DFT results

[HSE06@PBE] monoclinic ordered Sn₀.₅Ge₀.₅S₀.₅Se₀.₅ (space group P2₁/m): calculated VBM–CBM gap = 1.04 eV
[DFT-PBEsol] orthorhombic Ga₂AlAs₃ (space group Imm2), (001)-plane biaxial strain: +1%: atomic volume = 23.0 Å^3/atom
[DFT-PBE] InAs2AlN4 (space group P3m1): density = 5.129 g/cm3, avg. NN distance r_NN = 2.019 Å, lattice parameter a = 3.621 Å, c lattice constant = 9.911 Å, mean bond length between the As site and its 4 nearest neighbours = 2.087 Å
[DFT-PBE] FeB-type HfSi, under uniaxial strain of -1% in the [100] direction: lattice parameter a = 6.829 Å, b lattice parameter = 3.808 Å, c lattice constant = 5.253 Å, density = 10.04 g/cm3, avg. NN distance r_NN = 2.592 Å, shortest Hf–neighbor distance in the first coordination shell = 2.708 Å [experiment: HfSi (Pnma): a = 6.889, b = 3.772, c = 5.223 Å (diffraction, on the paper's own axes); unstrained HfSi (FeB type, Pnma): density = 10.27 g/cm³]
[r2SCAN+rVV10] trigonal ordered Cd₀.₅Zn₀.₅Se₀.₅Te₀.₅ (space group P3m1): calculated VBM–CBM gap = 1.09 eV
[DFT-PBEsol] orthorhombic Ba₂SrZr₃O₉ (space group Amm2), lattice parameters set to Ba₂SrTi₃O₉ values: avg. NN distance r_NN = 2.114 Å, mean bond length between the Zr site and its 6 nearest neighbours = 1.981 Å
[PET-OMAD-S (machine-learned potential)] PtCoNi2Si4 (space group Pm), +0.8% uniaxial strain along [010]: strain energy = 0.181 meV/atom, uniaxial normal stress (compression negative) = 0.604 GPa
[r2SCAN+rVV10] W3MoS4Se4 (space group Pm), +1.5% uniaxial strain along [010], other dimensions held: calculated smallest valence-to-conduction band gap at the same k-point = 1.378 eV
[SevenNet-l3i5 (machine-learned potential)] tetragonal Co₃Pt₂Ni₃ (space group P4̄m2), (001)-plane biaxial strain: +0.8%: atomic volume = 12.2 Å^3/atom
[DFT-PBE] orthorhombic Ca₅Ni₁₄B₁₀ (space group Fmmm): largest atomic spin magnetic moment = 0.000 Bohr magnetons
[HSE06@PBE] orthorhombic BaPbSn₂O₆ (space group Amm2), (100)-plane biaxial strain: -3%: calculated smallest valence-to-conduction band gap at the same k-point = 3.927 eV
[DFT (r2SCAN)] orthorhombic ordered Ge₀.₇₅Si₀.₂₅O₂ (space group Cmmm), (100)-plane biaxial strain: +1%: hole effective mass (harmonic mean over directions) = 1.303 m_e, strain energy = 3.557 meV/atom, mean in-plane stress (negative in compression) = 6.858 GPa
[PW91] orthorhombic FePtAuNi (space group Pmmm) (remark: not the ground state): D(E) averaged from about 0.2 eV below to about 0.2 eV above E_F = 0.924 states/eV per atom, mean carrier speed at the Fermi energy = 2.683 10⁵ m/s, electron spin polarization in an energy window around E_F = -67.37 %, largest atomic spin magnetic moment = 3.100 Bohr magnetons
[DFT (r2SCAN)] AlB2-type TaB2 (space group P6/mmm): formation enthalpy = -0.67 eV atom⁻¹ [experiment: formation enthalpy = -50 kcal/mol (298 K)]
[DFT-PBE] tetragonal ordered GaP₀.₅As₀.₅ (space group P4̄m2) (remark: doubtful): static k value = 15.1
[DFT (r2SCAN)] hexagonal Ta₂Al₃C₄ (space group P6₃/mmc): density = 8.134 g/cm3, avg. NN distance r_NN = 2.051 Å, lattice parameter a = 3.281 Å, c lattice constant = 21.50 Å, mean bond length between the Ta site and its 6 nearest neighbours = 2.323 Å